{"compound": "rhombohedral Cr₂MnSiSe₆", "space_group": "R3", "system": "-2% (0001) biaxial strain", "method": "PBEsol+DMFT", "largest paramagnetic-state d-shell local moment at long times [μ_B]": 4.338, "maximum equal-time d-shell moment [μ_B]": 4.397}
{"compound": "tetragonal CuPt₄Ni₃", "space_group": "P4/mmm", "method": "DFT (r2SCAN)", "E_f [eV atom⁻¹]": -0.14}
{"compound": "monoclinic C₁₂H₈AgN₅O₃", "space_group": "C2", "system": "under 1.5 GPa", "method": "TASK", "calculated band gap [eV]": 2.16}
{"compound": "tetragonal Mo₃Zr₄", "space_group": "I4/mmm", "method": "DFT (LDA)", "density of states N(E) averaged over approximately E_F ± 0.2 eV [states/eV per atom]": 1.371}
{"compound": "LiO", "space_group": "Fm-3m", "method": "LDA (VWN)", "density of states N(E) averaged over approximately E_F ± 0.2 eV [states/eV per atom]": 1.211, "average Fermi velocity [10⁵ m/s]": 2.585}
{"compound": "cubic Sc₄GeTe₃", "space_group": "Pm-3m", "method": "HSEsol", "remark": "doubtful", "density of states N(E) averaged over approximately E_F ± 0.2 eV [states/eV per atom]": 0.310}
{"compound": "trigonal Ti₃HfSi₂C₆", "space_group": "P3m1", "method": "DFT (r2SCAN)", "electron effective mass m* [m₀]": 0.75}
{"compound": "hexagonal CdKCO₃F", "space_group": "P-6m2", "expt.": "volume 14.44 Å³/atom (293 K, diffraction)", "method": "DFT (r2SCAN)", "volume per atom [Å³/atom]": 14.0}
{"compound": "cubic AlCuF₄", "space_group": "P-43m", "system": "under 4 GPa", "method": "DFT (PBEsol)", "electron effective mass m* [m₀]": 0.52}
{"compound": "orthorhombic Ti₂LaKO₆", "space_group": "Amm2", "method": "TPSS", "electron effective mass m* [m₀]": 0.63}
{"compound": "tetragonal AlGaCo₂Ir₂Hf₂", "space_group": "P-4m2", "method": "TM", "calculated band gap [eV]": 0.00}
{"compound": "monoclinic GaAgSeSO₈", "space_group": "C2/m", "system": "C2/m ordering, 0% unlike pairs", "method": "DFT (PBEsol)", "calculated band gap [eV]": 1.28}
{"compound": "rhombohedral Zn₅Hg₂S₅Se₂", "space_group": "R3m", "system": "-0.8% (0001) biaxial strain", "method": "DFT (PBEsol)", "volume per atom [Å³/atom]": 21.6}
{"compound": "trigonal Pb₂Pd₉Ge", "space_group": "P-3m1", "system": "with the lattice vectors of Pd₉SnPb₂", "method": "DFT (PBEsol)", "density of states N(E) averaged over approximately E_F ± 0.4 eV [states/eV per atom]": 0.454}
{"compound": "monoclinic C₈H₁₈N₂Te₄", "space_group": "C2/m", "method": "r2SCAN+D3(BJ)", "directional harmonic mean hole mass ⟨1/m_h*⟩⁻¹ [m₀]": 1.098}
{"compound": "orthorhombic Sn₂Co₂Cu", "space_group": "Pmma", "system": "+1.6% (100) biaxial strain", "method": "DFT (PBEsol)", "lattice constant a [Å]": 5.115, "unit cell dimension b [Å]": 4.131, "c lattice constant [Å]": 7.191, "mass density [g/cm^3]": 9.155, "average nearest-neighbor distance [Å]": 2.547, "smallest first-neighbour distance of tin [Å]": 2.532}